| Compound | Symmetry | Case | Method | Remark | Result | experiment |
|---|---|---|---|---|---|---|
| CoSe | - | two-dimensional structure | optB86b-vdW | - | theoretical VBM–CBM gap 0.00 eV | - |
| ordered TiIrSi0.5Ge0.5 | P-6m2 | - | WC | - | density of states within about 0.4 eV of the Fermi energy 0.667 states/eV per atom | - |
| GaAlS2Te | Pmm2 | 2 + 2 superlattice | TASK | - | E_onset (α = 10 μm⁻¹) 3.738 eV; reflectivity R(λ = 589 nm) 15.82 %; n(589 nm) 2.321; imaginary refractive index (589 nm) 0.000; n(193 nm) 2.763; imaginary refractive index (193 nm) 1.527 | - |
| LaTaO4 | Cmc21 | - | HSE06 | - | a-axis length 3.940 Å; b-axis lattice constant 14.80 Å; unit cell dimension c 5.633 Å; calculated density 7.762 g/cm³; mean NN distance 2.020 Å; mean interatomic distance between lanthanum and its 9 nearest neighbouring atoms 2.626 Å | a = 3.946, b = 14.706, c = 5.664 Å (diffraction, on the paper's own axes) |
| ordered Mg0.5Zn0.5S | P3m1 | 2 + 2 superlattice | HSE06 | - | Debye temperature from elastic constants 353.0 K | - |
| Au2TiSc | P2/m | 2 + 2 superlattice | SevenNet-l3i5 (machine-learned potential) | - | cell volume per atom 18.5 Å3/atom | - |
| Pt2Co3Fe3 | P21/m | 2 + 2 superlattice | r2SCAN | - | density of states within about 0.4 eV of the Fermi energy 0.772 states/eV per atom; spin polarization P close to the Fermi level -67.92 %; largest local spin magnetic moment μ_spin 2.962 μ_B | - |
| Ag2Ba | P6/mmm | - | HSE06 | doubtful: it includes the strain energy of another functional's geometry | ΔEf -0.28 eV atom⁻¹ | - |
| AuCuBa4As2 | P4/mmm | 1 + 1 superlattice | r2SCAN | - | direction-averaged hole mass mh (harmonic mean) 0.210 m_0 | - |
| Mn2Fe4SnSi | P4/nmm | 2 + 2 superlattice | PBEsol | - | magnetization M 0.79 μB per atom | - |
| CdBr2 | - | sheet | HSE06@PBE | - | valence band maximum below the vacuum level 7.99 eV | - |
| Sc2AlGaN4 | Pm | 3 + 3 superlattice | PBEsol | - | mean interatomic distance between aluminum and its 4 nearest neighbouring atoms 1.921 Å; mean interatomic distance between gallium and its 4 nearest neighbouring atoms 1.961 Å | - |
| gamma-AlTi | - | - | PBEsol | - | bulk modulus K 120 GPa | AlTi (γ, P4/mmm): bulk modulus = 111 GPa |
| CsSbS2 | R3m | - | r2SCAN | - | cell volume per atom 29.4 Å3/atom | CsSbS2 (P21/c): volume = 32.64 Å³/atom (diffraction) |
| ordered Hf2Zr1.5Ti1.5Rh | R-3m | 2 + 2 superlattice | SevenNet-0 (machine-learned potential) | - | cell volume per atom 19.7 Å3/atom | - |
| tetragonal TiBaO3 | - | - | HSE06+BSE | - | median energy of optical transitions 7.000 eV | - |